Calculated properties

According to HSE, a Pd5Hf3(110) slab (space group P4/mmm, #123) (slab thickness = 4.8 Å) has a calculated band-gap energy of 0.00 eV. At the HSE12s level, ZnAg5P (space group P4/mmm, #123) shows a calculated band-gap energy of 0.00 eV. According to AM05, VAlO3 (space group C2/m, #12) has a calculated band-gap energy of 0.00 eV. According to HSE, a Pd7V5(100) slab (space group C2/m, #12) (slab thickness = 8.1 Å) has a calculated band-gap energy of 0.00 eV. According to TASK, the (0001) surface of Rh2In3 (space group P-3m1) (10.9 Å film) has a calculated band-gap energy of 0.00 eV. At the HSE level, the (0001) surface of Y2Se3 (diyttrium triselenide) (space group R-3c, #167) (slab thickness = 9.6 Å) shows a calculated band-gap energy of 3.01 eV. According to HSE, HgCaO2 (space group P6_3/mmc, #194) has a calculated band-gap energy of 3.88 eV. According to r²SCAN+rVV10, the (010) surface of TiNiCu2 (space group P21/m) (3.8 Å film) has a calculated band-gap energy of 0.00 eV. At the GGA-PBEsol level, Ga8PtNiIr2Sr4 (space group Cm, #8) shows a calculated band-gap energy of 0.00 eV. According to r²SCAN+SOC, a MoVAs4(010) slab (space group Cm, #8) (slab thickness = 9.8 Å) has a calculated band-gap energy of 0.00 eV. According to LDA, RbPS3 (space group Immm, #71) has a calculated band-gap energy of 1.71 eV. At the HSE level, an InTlF3(110) slab (space group C2/m, #12) (slab thickness = 16.7 Å) shows a calculated band-gap energy of 3.33 eV. According to MS2, the (110) surface of BiNbO4 (space group Cmc21) (3.8 Å film) has a calculated band-gap energy of 3.22 eV. Measurements on bulk BiNbO4 (phase not stated) find a band gap of 3.5 eV. At the HSE level, a Ni2CoV3(110) slab (space group P4/mmm, #123) (slab thickness = 7.1 Å) shows a calculated band-gap energy of 0.00 eV. At the GGA-PBEsol level, a Ti2As(001) slab (space group Pnma, #62) (slab thickness = 16.3 Å) shows a calculated band-gap energy of 0.00 eV. At the GGA-PBEsol level, a CuPt-ordered Ga2PAs(11-20) slab (slab thickness = 3.9 Å) shows a calculated band-gap energy of 1.64 eV. Experimentally, bulk GaP0.5As0.5 (alloy, F-43m) has a band gap of 2.05 eV. At the HSE level, the (11-20) surface of ScAl2Si2 (space group P-3m1) (10.3 Å film) shows a calculated band-gap energy of 0.00 eV. At the HSE level, CdCu2GeTe4 (space group C2, #5) shows a calculated band-gap energy of 0.40 eV. At the HSE level, a ZnAgPd3(001) slab (space group C2/m, #12) (slab thickness = 14.1 Å) shows a calculated band-gap energy of 0.00 eV. At the vdW-DF-cx level, KHBr2 (space group P6_3/mmc, #194) shows a calculated band-gap energy of 4.95 eV. According to HSE, a (10-10) slab of AgLaCs2I6 (roughly 7 Å in thickness, outermost I sites occupied by Br) has a calculated band-gap energy of 3.76 eV. At the r²SCAN level, a (100) slab of LiKS (roughly 13 Å in thickness, outermost K sites occupied by Na) shows a calculated band-gap energy of 3.22 eV. At the MS-PBEl level, IrFeTiHf (space group F-43m, #216) shows a calculated band-gap energy of 0.00 eV. At the HISS+SOC level, an AuPtTi(110) slab (space group I4mm, #107) (slab thickness = 7.1 Å) shows a calculated band-gap energy of 0.00 eV. According to HSE, Al2Pt4YMg (space group R-3m, #166) has a calculated band-gap energy of 0.00 eV. At the r²SCANh level, B4As3P (space group P-43m) shows a calculated band-gap energy of 1.85 eV. According to r²SCAN, a W2NbTa(110) slab (space group P4/mmm, #123) (slab thickness = 11.3 Å) has a calculated band-gap energy of 0.00 eV. At the HSE03 level, InZnAg (space group P3m1, #156) shows a calculated band-gap energy of 0.00 eV. According to HSE, anticotunnite dimagnesium silicide has a calculated band-gap energy of 0.00 eV. Experimentally, Mg2Si (cubic, Fm-3m) has a band gap of 0.77 eV. At the HSE level, monoclinic dysprosium orthoniobate shows a calculated band-gap energy of 5.05 eV. When DyNbO4 (C2/c) is measured, the band gap is 4.93 eV (monoclinic fergusonite, powder, UV-vis diffuse reflectance). According to GGA-PBEsol, a MoV2Ge6(001) slab (space group C222, #21) (slab thickness = 19.7 Å) has a calculated band-gap energy of 0.00 eV. At the HSE level, the (001) surface of ZrF4 (zirconium(IV) fluoride) (space group P2_1/c, #14) (slab thickness = 11.5 Å) shows a calculated band-gap energy of 7.06 eV.